First-principles data

silver lanthanum molybdate (LaAgMo$_{2}$O$_{8}$) (I$\bar{4}$)
functional: DFT (r2SCAN)
computed smallest valence-to-conduction band separation at the same k-point: 2.87 eV

Ca$_{2}$PO$_{3}$N (Pnma)
functional: DFT (r2SCAN)
computed smallest valence-to-conduction band separation at the same k-point: 4.62 eV

CuLu$_{2}$O$_{4}$ (I4/mmm)
functional: DFT (r2SCAN)
computed smallest valence-to-conduction band separation at the same k-point: 1.10 eV

LaMo$_{3}$B$_{4}$O$_{12}$ (R32)
functional: r2SCAN+U
computed smallest valence-to-conduction band separation at the same k-point: 3.94 eV

Ba$_{3}$Si$_{4}$P$_{6}$ (P2$_{1}$/m)
functional: DFT (r2SCAN)
computed smallest valence-to-conduction band separation at the same k-point: 0.69 eV

InS (R-3m)
functional: r2SCAN+rVV10
computed smallest valence-to-conduction band separation at the same k-point: 1.15 eV
measured: InS (orthorhombic, Pnnm): smallest direct gap 2.58 eV (single crystal, 10 K, optical absorption)

antifluorite Mg2Ge (Fm-3m)
functional: DFT (r2SCAN)
computed smallest valence-to-conduction band separation at the same k-point: 1.67 eV
measured: smallest direct gap 1.64 eV (antifluorite, E0 transition at k = 0, tentative assignment, electroreflectance)

NbAg$_{3}$Te$_{2}$Se$_{2}$ (Cmm2)
functional: r2SCAN+rVV10
computed smallest valence-to-conduction band separation at the same k-point: 1.68 eV
bandgap calculated with spin–orbit coupling (SOC): 1.13 eV

M-fergusonite samarium niobate
functional: DFT (r2SCAN)
remark: 4f levels left out
computed smallest valence-to-conduction band separation at the same k-point: 4.30 eV
measured: band gap 4.95 eV (monoclinic fergusonite, powder, UV-vis diffuse reflectance)

cryolite-type sodium hexafluoromanganate(III)
functional: r2SCAN+U
computed smallest valence-to-conduction band separation at the same k-point: 1.78 eV

PZO (PbZrO$_{3}$) (Cm)
functional: DFT (r2SCAN)
computed smallest valence-to-conduction band separation at the same k-point: 3.09 eV
bandgap calculated with spin–orbit coupling (SOC): 2.83 eV

rock-salt CaSe (Fm-3m)
functional: r2SCAN+rVV10
computed smallest valence-to-conduction band separation at the same k-point: 3.41 eV
measured: smallest direct gap 4.9 eV (NaCl type, single crystal, 2 K, direct gap at X point)

orthoferrite YbFeO3 (Pnma)
functional: r2SCAN+U
computed smallest valence-to-conduction band separation at the same k-point: 0.59 eV
bandgap calculated with spin–orbit coupling (SOC): 0.58 eV
measured: optical gap 2.1 eV (orthorhombic)

TiTa2O6 (P42/mnm)
functional: r2SCAN+U
computed smallest valence-to-conduction band separation at the same k-point: 0.43 eV
bandgap calculated with spin–orbit coupling (SOC): 0.43 eV

VP$_{2}$O$_{7}$ (Fdd2)
functional: r2SCAN+U
computed smallest valence-to-conduction band separation at the same k-point: 2.55 eV

Ba2SrV2O8 (R3m)
functional: DFT (r2SCAN)
computed smallest valence-to-conduction band separation at the same k-point: 4.30 eV